First-principles data

FeS (space group P4/nmm), sheet, 2 layers; PBE+D3(BJ) (remark: doubtful); workfunction: 4.81 eV
Cu$_{6}$Ca$_{2}$P$_{5}$ (space group Fmmm), hafnium dopant on a calcium site, 1 in 4; r2SCAN; substitution energy: 2.30 eV
SnSi$_{4}$C$_{5}$ (space group Cm), nitrogen dopant on a carbon site (site 5 of 5), 1 in 15; PW91 (remark: doubtful: it includes the strain energy of another functional's geometry); substitution energy: -0.26 eV
Mo3InSe3 (space group P63/m), Bi substituting for In, 1 in 4; LDA; substitution energy: 1.52 eV
MoW$_{2}$S$_{3}$Se$_{3}$ (space group Cm), two-dimensional crystal, 1 layer; PBE+D3(BJ) (remark: doubtful); ionization potential (IP): 5.54 eV
zinc-blende CdTe (space group F-43m), (110) surface, 11.7 Å film; r2SCAN; ionization potential (IP): 5.54 eV; vs measured: ionisation energy 5.8 eV ((110) face)
ZrNbBSi (space group R3m), (11-20) surface, 5.1 Å film; WC; density of states N(E) averaged over approximately E$_{F}$ ± 0.2 eV: 0.673 states/eV per atom
SnGe5Si2 (space group P3m1), neutral Si-on-Ge antisite (site 5 of 5), 32-atom cell, from the pure elements; PBE; formation energy E$_{f}$: 0.10 eV
beta-InSe (space group P63/mmc), sheet, 2 layers; PBE+D3(BJ); conduction band minimum below the vacuum level: 4.59 eV; vs measured: InSe (layered, R3m): electron affinity 4.45 eV (few layers)
Cu$_{7}$AgO$_{4}$ (space group R$\bar{3}$m), neutral copper-site vacancy (site 2 of 3), 24-atom cell; r2SCAN; mean radial shift ⟨Δr⟩ of the defect's first neighbours (negative if inward): 0.144 Å; largest displacement of a host atom: 0.144 Å
GaInN$_{2}$ (space group Cm), (010) surface plane, 5.0 Å film; HSE06@PBE; ionization potential (IP): 6.16 eV
ZnHgSSe (space group P3m1); MACE-MPA-0 (machine-learned potential); cell volume per atom: 25.3 A^3/atom